First-principles data

| crystal | symmetry | system | method | result | observed |
|---|---|---|---|---|---|
| Cu2Sb-type MnAlGe | P4/nmm | biaxially strained by +2% in the (110) plane | LDA | mean atomic volume 14.3 Å3/atom | unstrained MnAlGe (P4/nmm): volume 15.15 Å³/atom (diffraction) |
| Rh<sub>4</sub>Ni | I4/m | - | HSE06 | lowest zone-center optical phonon frequency (negative if imaginary) 130.2 cm⁻¹ | - |